Ba2ZrTiO6 (barium zirconium titanium oxide) (Pmm2) (+2% biaxial strain in the (001) plane) was studied in rigid-ion Morse (force field) (remark: doubtful), where its energy relative to the unstrained cell equals 11.15 meV/atom and its mean in-plane stress, positive in tension equals 6.156 GPa.
Within DFT-LDA, La2RuScO6 (lanthanum ruthenium scandium oxide) (Fm-3m) is found to have a density of states within about 0.2 eV of the Fermi level of 0.435 states/eV per atom, a spin polarisation near the Fermi level of -10.50 % and a largest spin moment on one atom of 0.240 μB.
GaAl5Sb6 (P3m1) was studied in HSE06@PBE, where its calculated band gap equals 1.27 eV.
Within DFT (PBEsol), Zn4S2SeTe (Pmm2) is found to have an elastic Debye temperature of 287.6 K.
HfO2 (hafnium oxide) (P42/nmc) (+1.2% uniaxial strain along [001]) was studied in DFT (PBEsol), where its mean transverse strain equals -0.127 %.
RuRhAl2 (P4/mmm) was studied in DFT (PBEsol), where its bulk modulus equals 218 GPa.
Within PBE+D3, 3C-SiC is found to have a volume of 10.4 Å³ per atom. Experiment gives it a volume of 10.35 Å³/atom (diffraction).
Within PET-MAD-S 1.6 (machine-learned potential), Zr2Ba2N3F3 (P4mm) is found to have a shear modulus (Hill average) of 48.12 GPa, a Young's modulus (Hill average) of 121.7 GPa, a Poisson's ratio (Hill average) of 0.265, a longitudinal speed of sound in a polycrystal of 5.213 km/s, a transverse speed of sound in a polycrystal of 2.948 km/s and an elastic Debye temperature of 382.0 K.
Within rSCAN, NbTa3Se16I2 (F222) is found to have a calculated band gap of 0.28 eV.
the Hf-Au-Al compound Hf2AuAl3 (R-3m) (-1.2% biaxial strain in the (11-20) plane) was studied in MACE-MPA-0 (machine-learned potential), where its energy relative to the unstrained cell equals 4.895 meV/atom and its mean in-plane stress, positive in tension equals -3.787 GPa.
Within DFT (PBE), In2GaAlO6 (indium gallium aluminum oxide) (P-6m2) (+2% biaxial strain in the (0001) plane) is found to have a volume of 11.9 Å³ per atom.
Within DFT (PBEsol), α-cristobalite SiO2 (P41212) is found to have a lowest optical phonon at the zone centre (negative if imaginary) of 45.18 cm⁻¹.
Within SevenNet-0 (machine-learned potential), the Ru-Cu compound RuCu (P4/mmm) is found to have a formation energy of 0.29 eV per atom.
A 2D slab of WSeTe (+2% uniaxial strain in its plane, at right angles to a shortest lattice vector, other dimensions held) was studied in DFT (PBEsol), where its ionization potential equals 4.90 eV.
the Hg-Ce-Pd compound HgCePd (P-62m) was studied in DFT-LDA, where its density of states within about 0.2 eV of the Fermi level equals 2.644 states/eV per atom, its spin polarisation near the Fermi level equals 51.76 % and its largest spin moment on one atom equals 0.400 μB.
Within DFT (PBEsol), Hf4Ti4CN7 (Amm2) (at 20 GPa) is found to have a volume of 9.9 Å³ per atom.
BiNaNH (R3m) was studied in DFT-LDA, where its calculated smallest direct gap equals 1.815 eV.
A 2D slab of MoSe2 (molybdenum selenide) (+2.4% uniaxial strain in its plane, at right angles to a shortest lattice vector) was studied in DFT-LDA, where its ionization potential equals 5.45 eV.
CaMg2As2 (calcium magnesium arsenide) (P-3m1) was studied in DFT (PBEsol), where its density equals 3.452 g/cm³, its mean distance to the nearest neighbour equals 2.722 Å, its lattice constant a equals 4.338 Å, its lattice constant c equals 7.041 Å and its mean distance from the As site to its 7 nearest neighbours equals 2.828 Å. When it is measured, the density is 3.4 g/cm³ (Al2CaSi2 type, X-ray density) and a = 4.34, c = 7.13 Å (CaAl2Si2 type, trigonal, literature diffraction).
RuCo3Si4 (R3) (-2% biaxial strain in the (0001) plane) was studied in DFT (PBEsol), where its strain normal to the (0001) plane equals 1.697 %.
Within DFT (PBE), Ga8P5As3 (Pm) (+0.5% biaxial strain in the (100) plane) is found to have a volume of 22.0 Å³ per atom.
Within revPBE, BiScO2Se (I4mm) is found to have a formation energy of -1.88 eV per atom.
Within SevenNet-0+D3(BJ) (machine-learned potential), ZnP2O6 (C2/c) is found to have a volume of 11.5 Å³ per atom. Experiment gives it a volume of 11.31 Å³/atom (diffraction).
Zn2PBr (R3m) was studied in HSEsol, where its calculated band gap equals 0.70 eV.
WSeS (Cm) (+1% biaxial strain in the (001) plane) was studied in PBE+D3(BJ), where its energy relative to the unstrained cell equals 2.883 meV/atom and its mean in-plane stress, positive in tension equals 2.525 GPa.
WMoO6 (Pmm2) (+0.75% uniaxial strain along [001]) was studied in DFT (PBEsol) (remark: doubtful: the gap is so narrow that the bands may be inverted), where its hole mass (harmonic mean over directions) equals 1.645 m_e.
Within PBE0@PBE, MgCdZn2O4 (magnesium cadmium zinc oxide) (Pm) (+4.5% shear strain between [100] and [010]) is found to have a calculated band gap of 3.04 eV.
Within PET-OMat-S (machine-learned potential), PdCu4Al4Sn (Cm) is found to have a shear modulus (Hill average) of 48.62 GPa and a Young's modulus (Hill average) of 126.2 GPa.
Al2PAs (Cc) was studied in DFT (PBEsol), where its hole mass (harmonic mean over directions) equals 0.314 m_e and its energy relative to the Cm order equals 0.000 meV/atom.
Within GW (G₀W₀@PBE), SnSi3C4 (P3m1) (+3% biaxial strain in the (0001) plane, other dimensions held) is found to have a calculated band gap of 1.99 eV.
Within DFT (PBEsol), Zr2Ni2ZnGe (zirconium nickel zinc germanide) (Amm2) (remark: doubtful: it includes the strain energy of another functional's geometry) is found to have a formation energy of -0.52 eV per atom.
InB3N4 (P-43m) was studied in DFT (PBE), where its volume equals 8.1 Å³ per atom.